Within HSE12s, Cd3S2Se (P63mc) is found to have a theoretical smallest direct gap of 1.859 eV.
The (010) surface of Cd4ZnS4Se (Imm2) (4.1 Å film) was studied in HSE, where its theoretical smallest direct gap equals 2.931 eV.
A two-dimensional crystal of ordered Hf0.25Zr0.25Ti0.5Se2 (C2/m) (2 layers) was studied in HSE06+D3(BJ), where its theoretical smallest direct gap equals 0.511 eV.
The (11-20) surface of LiLuTe2 (R-3m) (10.5 Å film) was studied in HSE, where its theoretical smallest direct gap equals 1.748 eV.
The (010) surface of Y4SnTe4 (C2/m) (4.3 Å film) was studied in SCAN+rVV10, where its theoretical smallest direct gap equals 0.593 eV.
Within PBEsol+D3(BJ), a (001) slab of SrO2 (strontium dioxide) (Immm) (9.7 Å film) is found to have a theoretical smallest direct gap of 1.946 eV.
PdSeICl (P-1) was studied in HSE, where its theoretical smallest direct gap equals 1.583 eV.
A slab cut parallel to the (11-20) plane of Rb3HCl2 (about 9 Å thick ({110} on the underlying cubic axes), with Tl for the outermost Rb) was studied in HSEsol, where its theoretical smallest direct gap equals 3.656 eV.
Within HISS+SOC, Li6UO6 (hexalithium uranate) (R-3m) is found to have a theoretical smallest direct gap of 4.738 eV.
In the lab, MoSe1.5Te0.5 (alloy, P63/mmc) shows an optical gap of 1.42 eV (1 layer, photoluminescence peak). A two-dimensional crystal of ordered MoSe1.5Te0.5 (P2/m) (2 layers) was studied in rev-vdW-DF2, where its theoretical smallest direct gap equals 1.216 eV.
Within HSE03, Ca2SiS4 (calcium thiosilicate) (Fddd) is found to have a theoretical smallest direct gap of 3.661 eV.
Within PBEsol+D3, Ag2CdSiS2Se2 (Fmm2) is found to have a theoretical smallest direct gap of 0.584 eV.
Within sX-LDA, Mg2Al2S3Te2 (P-3m1) is found to have a theoretical smallest direct gap of 3.257 eV.
Within HISS+SOC, a (100) slab of SrMg2O3 (Immm) (8.3 Å film) is found to have a theoretical smallest direct gap of 3.774 eV.
Within TASK, ordered Mg0.5Hg0.5S (Pna21) is found to have a theoretical smallest direct gap of 2.648 eV.
Within r²SCAN, a (110) slab of In2GeTe (I-42d) (6.8 Å film) is found to have a theoretical smallest direct gap of 0.773 eV.
Within HSE06+D3, a two-dimensional crystal of SrO4Cl2 (Ccce) (2 layers) is found to have a theoretical smallest direct gap of 4.625 eV.
K2MgGeSe4 (I-42m) was studied in PBEsol+D3(BJ), where its theoretical smallest direct gap equals 2.018 eV.
A (11-20) slab of BeZnS2 (Cm) (3.6 Å film) was studied in GGA-PBEsol, where its theoretical smallest direct gap equals 3.717 eV.
Measurements on bulk BaMgBiF (LaOAgS-type (1111) tetragonal, P4/nmm) find a band gap of 0.9 eV (powder, diffuse reflectance). Within HISS+SOC, a (100) slab of BaMgBiF (P4/nmm) (13.9 Å film) is found to have a theoretical smallest direct gap of 1.227 eV.
Within GW (G0W0@r²SCAN), Tl4InBr5 (I4/m) is found to have a theoretical smallest direct gap of 3.166 eV.
ordered In0.2Ga0.2Al0.6Sb (R3m) was studied in HSE, where its theoretical smallest direct gap equals 0.804 eV.
Within HSE, a (001) slab of Na3NbSe4 (I-43m) (18.4 Å film) is found to have a theoretical smallest direct gap of 2.147 eV.
Within HISS, a (11-20) slab of AlBAs2 (R3m) (3.7 Å film) is found to have a theoretical smallest direct gap of 2.048 eV.